Compound  Symmetry  Theory  V/N [A^3/atom]  lab value
AuFeLi2As2  P-4m2  DFT (r2SCAN)  17.9  -
V7K3O16  Cm  r2SCAN+U  18.7  -
AgSb  P63/mmc  DFT (r2SCAN)  23.8  -
Rh2NaGeAs  Pnma  DFT (PBEsol)  17.4  -
chromium(II) iodide (CrI2)  P63/mcm  r2SCAN+rVV10  31.4  CrI2 (Cmc21): volume 33.43 Å³/atom (diffraction)
MnFe3Se4  I-42m  r2SCAN+rVV10  22.7  -
YZrCu2In  P42/mnm  DFT (r2SCAN)  19.3  -
YPrS3  R32  DFT (r2SCAN)  27.1  -
ZrPt2Se6  P-31m  r2SCAN+rVV10  24.1  -
CoK2O3  Cmcm  hybrid DFT (HSE06)  15.1  -
Ba2Pt  R-3m  DFT (r2SCAN)  46.0  -
Ti5ZnGa2  I4/mcm  DFT (r2SCAN)  16.1  -
ThSb2  P4/nmm  DFT (r2SCAN)  29.9  volume 28.97 Å³/atom (diffraction)
Al3Be5B4  I-42m  DFT (PBE)  9.7  -
LaC9  P6/mmm  DFT (r2SCAN)  11.6  -
In5Hf2  P4/mbm  DFT (r2SCAN)  23.2  -
W2ON2  R3m  r2SCAN+rVV10  10.9  -
InYBr4  I41/a  optB86b-vdW  34.3  -
Na2OsTaO6  P21/c  DFT (r2SCAN)  11.4  -
W2Cr2Sr3O12  R3m  DFT (r2SCAN)  12.3  -
CoKF4  Cmc21  DFT (r2SCAN)  14.3  -
AlZnCsP2  I-4m2  DFT (r2SCAN)  24.3  -
calcium bromide (CaBr2)  I41/amd  r2SCAN+rVV10  33.9  CaBr2 (Pnnm): volume 32.74 Å³/atom (diffraction)
CrNiF6  R-3  r2SCAN+U+rVV10  11.2  -
LiInGe  P63mc  DFT (r2SCAN)  20.9  -
CsRb2OCl  I4/mcm  hybrid DFT (HSE06)  33.1  -
CrTiSi  P4/nmm  DFT (PBE)  13.8  -
Ti2La3N5I2  I4/mmm  DFT (r2SCAN)  19.8  -
Yb6Ni3Al7O24  R-3c  r2SCAN+U  10.7  -
NiMnSc2O6  P21/c  r2SCAN+U+rVV10  9.8  -
AlNiBeN2  R3m  DFT (PBE)  9.9  -
AuNa7  Fm-3m  DFT (PBE)  30.5  -